Calculated properties

tetragonal ordered SrZr0.5Hf0.5O3 (space group I4/m, #87) by DFT (LDA) (remark: doubtful: it includes the strain energy of another functional's geometry) -> E_form -3.76 eV atom⁻¹
monoclinic ordered Ge0.75Si0.25O2 (space group C2/m, #12) by LDA+U -> m_e* 0.30 m0
tetragonal Mg2SnCdO4 (space group I4mm, #107) by DFT-PBEsol -> ρ 5.635 g/cm^3, nearest-neighbor distance averaged over all atoms 2.175 Å, a 3.131 Å, c-axis lattice parameter 20.66 Å, mean distance between the cadmium site and the 4 closest atoms 2.257 Å
rhombohedral H2ZrMoO6 (space group R-3, #148) by DFT-PBE -> cell volume per atom 9.3 Å^3/atom
WO2 (space group R3m) by rev-vdW-DF2 -> cell volume per atom 11.3 Å^3/atom [experiment: WO2 (P21/c): volume 11.09 Å³/atom (diffraction)]
orthorhombic Al2B3N4P (space group Imm2, #44), applied [001]–[100] shear of +3.38% by DFT-PBE -> calculated direct band gap 1.050 eV
Lu2Se3 (space group R-3c) by DFT-PBEsol -> hole effective mass m_h* harmonically averaged over directions 0.327 m0
α-PbO2-type TiO2 by PET-MAD-S 1.6 (machine-learned potential) (remark: without LO-TO splitting) -> highest Γ-point phonon frequency 798 cm⁻¹ [experiment: TiO2 (rutile, P42/mnm): highest zone-centre phonon 826 cm⁻¹ (B2g, highest Raman-active mode)]
SnPb3C2Ge2 (space group P3m1) by DFT (LDA) -> calculated band gap 0.00 eV
orthorhombic ordered InP0.4As0.6 (space group Imm2, #44), (010)-plane biaxial strain: +1% by DFT-PBE -> calculated band gap 0.00 eV [experiment: InP0.4As0.6 (alloy, F-43m): band gap 0.79 eV (film, 77 K, photoluminescence)]
PtPd2 (space group P-3m1), on the lattice of PtNi2 by LAK -> DOS within ~0.2 eV of E_F 1.281 states/eV per atom, average Fermi velocity 4.260 10⁵ m/s
monoclinic ordered Si0.5Ge0.5 (space group Cm, #8), (010)-plane biaxial strain: +1.6% by Tersoff (force field) -> lowest optical-branch frequency at the BZ center (negative for an imaginary mode) 143.3 cm⁻¹
monoclinic SrLa2Co2O7 (space group Cm, #8) by DFT (r2SCAN) -> max. atomic spin moment m_s 2.260 μ_B
WRe2S6, atomically thin sheet by revPBE -> ionization potential (IP) 4.55 eV
trigonal InGa5As6 (space group P3m1, #156), -1% [0001] uniaxial strain by GFN1-xTB (tight binding) (remark: without LO-TO splitting) -> highest Γ-point phonon frequency 260 cm⁻¹
monoclinic PtNi3GeSi3 (space group Pm, #6), +3% [001] uniaxial strain by DFT (LDA) -> DOS within ~0.2 eV of E_F 0.365 states/eV per atom
hexagonal Ta3V7Ge6 (space group P-62m, #189) by SevenNet-0 (machine-learned potential) -> C44 43.18 GPa
HgCdS2 (space group P3m1) by DFT-PBE (remark: doubtful) -> E_form -0.42 eV atom⁻¹
T′-Nd2CuO4 by DFT-PBE -> a 3.950 Å, c-axis lattice parameter 11.97 Å, ρ 7.394 g/cm^3, nearest-neighbor distance averaged over all atoms 2.177 Å, shortest Cu–neighbor distance in the first coordination shell 1.975 Å, maximum first-shell Cu–neighbour separation r_max 1.975 Å [experiment: a = 3.949, c = 12.187 Å (293 K, diffraction), density 7.3 g/cm³ (tetragonal)]
tetragonal CoCu2Al3 (space group P4/mmm, #123) by EAM (force field) (remark: doubtful: it relaxed to a cell whose proportions differ from the given one's by over 8%) -> C11 30.80 GPa, C12 80.22 GPa, C13 80.15 GPa, C33 161.2 GPa, C44 41.52 GPa
InGaSe2 (space group P-6m2) by HSE06@PBE -> calculated band gap 1.07 eV
Cd4SSe2Te (space group P3m1) by AM05 (remark: doubtful: it includes the strain energy of another functional's geometry) -> E_form -0.50 eV atom⁻¹
rhombohedral GeBiSbTe4 (space group R3m, #160), -0.8% [1-100] uniaxial strain by rev-vdW-DF2 -> a 4.298 Å, c-axis lattice parameter 40.23 Å, ρ 7.035 g/cm^3, nearest-neighbor distance averaged over all atoms 3.013 Å, shortest Ge–neighbor distance in the first coordination shell 2.892 Å, maximum first-shell Ge–neighbour separation r_max 3.074 Å
monoclinic Ag6GeWS8 (space group Pm, #6) by r2SCAN+rVV10 (remark: doubtful: it includes the strain energy of another functional's geometry) -> E_form -0.35 eV atom⁻¹
PbSe, atomically thin sheet by rev-vdW-DF2 -> electron affinity (EA) 3.32 eV
orthorhombic ordered ZnS0.2Se0.6Te0.2 (space group Imm2, #44) by DFT (r2SCAN) -> cell volume per atom 23.2 Å^3/atom
monoclinic B6N5As (space group Cm, #8), P = 8 GPa by DFT (r2SCAN) -> calculated band gap 0.74 eV
LiF by DFT (LDA) -> m_e* 0.93 m0
trigonal Sn3N4 (space group P31c, #159) by DFT-PBEsol -> cell volume per atom 16.9 Å^3/atom
NaAgClBr (space group R3m) by DFT-PBE -> E_form -1.07 eV atom⁻¹
orthorhombic ordered In0.8Ga0.2Sb (space group Imm2, #44) by PET-OMAD-S (machine-learned potential) (remark: without LO-TO splitting) -> highest Γ-point phonon frequency 197 cm⁻¹
tetragonal Ba3HfSn2O9 (space group P4/mmm, #123) by SCAN -> calculated direct band gap 2.424 eV